Task: estimate the MACE-MPA-0 (machine-learned potential) result for PtNiCu6 in P4/mmm, No. 123.
Answer: E_f -0.06 eV/atom

Q: What does DFT-HSE06 give for AuMgBi in P3m1, No. 156?
A: The elastic-constant Debye temperature TD is 92.74 K.

Q: What does PET-OMat-S+D3(BJ) (machine-learned potential) give for Sr4Te2BrCl3 in Cm, No. 8?
A: The transverse elastic wave velocity in the polycrystal is 1.877 km/s and the elastic-constant Debye temperature TD is 196.5 K.

Task: estimate the DFT-r2SCAN result for TiSnTe in P4/nmm, No. 129 (constrained to the ZrSnTe lattice).
Answer: average nearest-neighbour interatomic distance 3.013 Å and average distance from the Ti site to its 9 nearest neighbors 3.084 Å

Task: estimate the DFT-PBEsol result for Co4GaAlSn2 in Pmmm, No. 47 (remark: doubtful: two programs disagree under PBEsol).
Answer: E_mix (ref. Co4GaAl3 and Co4GaSn3, both Pmmm) 22.96 meV/atom

Q: What does rVV10 give for In3GaSe3S in R3m, No. 160 (remark: without LO-TO splitting)?
A: The maximum zone-center phonon frequency (no LO-TO splitting) is 255 cm-1.

Q: What does DFT-PBEsol give for W3Ti in Ama2, No. 40 (constrained to the W3Mo lattice)?
A: The electron-phonon coupling constant λ is 0.793 and the electron MFP at room temperature is 1.941 nm.

Q: What does PET-MAD-S 1.6 (machine-learned potential) give for Ag3Tl3Te5Se in Cm?
A: The bulk modulus B0 is 44 GPa.

Q: What does OFR2 give for MnNi3Ga2 in P-3m1, No. 164?
A: The E_f is -0.34 eV/atom.

Q: What does DFT-PBEsol give for ε1-Cu3Ge in Pmmn, No. 59 (-0.75% (001) biaxial strain)?
A: The atomic volume is 12.1 Å³ per atom.

Task: estimate the DFT-r2SCAN result for Y3Ga2InN6 in C2/m, No. 12.
Answer: lowest zone-center optical phonon frequency (negative if imaginary) -310.4 cm-1

Task: estimate the DFT-PBEsol result for AgCuHgGeS4 in I-4, No. 82.
Answer: atomic volume 20.9 Å³ per atom

Q: What does DFT-PBEsol give for PtTe2 in Pnnm, No. 58?
A: The near-Fermi-level density of states (DOS, window half-width ≈ 0.2 eV) is 0.611 states/eV per atom, the directionally averaged bare plasma frequency is 3.734 eV and the orientation-averaged ρλ product is 18.26 10⁻¹⁶ Ω m².
When PtTe2 (P-3m1) is measured, the plasma energy is 3.43 eV (in the basal plane, at 10 K, from infrared reflectivity, on a single crystal).

Task: estimate the DFT-PBEsol result for MgCN2 in R-3m, No. 166 (remark: doubtful: it relaxed to a cell whose proportions differ from the given one's by over 8%).
Answer: average κL at room temperature 25.54 W/m-K and orientation-averaged phonon thermal conductivity at room temperature for isotopically pure material 26.27 W/m-K

Q: What does BLYP give for V3C2 in R-3c, No. 167?
A: The E_f is -0.55 eV/atom.

Q: What does DFT-HSE06 give for SrCaAlGa in F-43m, No. 216?
A: The near-Fermi-level density of states (DOS, window half-width ≈ 0.2 eV) is 0.401 states/eV per atom, the Fermi-surface average of vF is 5.480 10⁵ m/s, the GH is 23.53 GPa, the VRH-averaged elastic modulus E is 57.23 GPa, the C11 is 49.68 GPa and the C12 is 25.55 GPa.

Q: What does N12 give for Nb4ZnSiC2 in P-6m2, No. 187?
A: The near-Fermi-level density of states (DOS, window half-width ≈ 0.2 eV) is 0.431 states/eV per atom.

Task: estimate the DFT-PBEsol result for Hf3ZrTi2Au3Cu3 in Cmm2 (+1.2% uniaxial strain along [001]) (remark: without LO-TO splitting).
Answer: maximum zone-center phonon frequency (no LO-TO splitting) 252 cm-1

Q: What does SevenNet-l3i5 (machine-learned potential) give for MoP2 in C2/m, No. 12 (P = 9 GPa) (remark: without LO-TO splitting)?
A: The maximum zone-center phonon frequency (no LO-TO splitting) is 453 cm-1.

Q: What does HSE12 give for TiAgCu4 in F-43m, No. 216?
A: The calculated bandgap energy is 0.00 eV.

Task: estimate the PET-OMAD-S (machine-learned potential) result for Cd4S3O in Cm.
Answer: GH 15.73 GPa, VRH-averaged elastic modulus E 43.67 GPa, ω_max(Γ) of the simulation cell 384.8 cm-1, νH 0.388, longitudinal acoustic velocity (polycrystalline average) 4.058 km/s and transverse elastic wave velocity in the polycrystal 1.734 km/s

Task: estimate the CHGNet 0.3.0+D3(BJ) (machine-learned potential) result for LiHgBr3 in C2/m, No. 12 (-1% (001) biaxial strain) (remark: without LO-TO splitting).
Answer: maximum zone-center phonon frequency (no LO-TO splitting) 237 cm-1

Task: estimate the DFT-PBEsol result for YC3O6H3 in R3m.
Answer: calculated bandgap energy 3.86 eV

Task: estimate the vdW-DF3-opt2 result for BeHgS2 in P-4m2.
Answer: E_f -0.65 eV/atom